DFT results

Calculations on orthorhombic HfSnGe2O8 (Cmm2, no. 35) (under biaxial strain of +2.4% in the (010) plane) with HSE06@PBE yield a computed minimum direct energy gap of 3.022 eV.
Calculations on hexagonal titanium dioxide (TiO2) (P6_222, no. 180) (under biaxial strain of +2% in the (10-10) plane) with GW (G0W0@PBE) yield a computed VBM–CBM gap of 5.38 eV. Measurements on unstrained TiO2 (anatase, I41/amd) find a band gap of 3.2 eV (bulk value).
With rVV10, we obtain for trigonal Ge2SbScTe5 (P3m1, no. 156) (under biaxial strain of +3.6% in the (0001) plane) a computed VBM–CBM gap of 0.27 eV.
Calculations on orthorhombic intermetallic NbRe5 (Cmmm, no. 65) with r2SCAN (remark: doubtful: it includes the strain energy of another functional's geometry) yield an E_f of 0.10 eV atom⁻¹.
With PBEsol, we obtain for orthorhombic ScInGaN3 (scandium indium gallium nitride) (Imm2, no. 44) (under biaxial strain of -2.4% in the (001) plane) a volume per atom of 13.4 Å³/atom.
Calculations on tetragonal ordered Sn0.125Si0.375Ge0.5 (I-42m, no. 121) (+1.2% [001]/[110] shear strain) with HSE06@PBE yield a computed minimum direct energy gap of 1.014 eV.
With PET-OMat-S (machine-learned potential), we obtain for clinocervantite (antimony tetroxide) (+1.6% uniaxial deformation along [001]) a volume per atom of 13.6 Å³/atom. In the lab, unstrained SbO2 (C2/c) shows a volume of 12.66 Å³/atom (diffraction).
Calculations on 2H-MoTe2 (P63/mmc) (at 1 GPa) with LDA yield a hole conductivity effective mass (directional harmonic mean) of 1.273 m_e.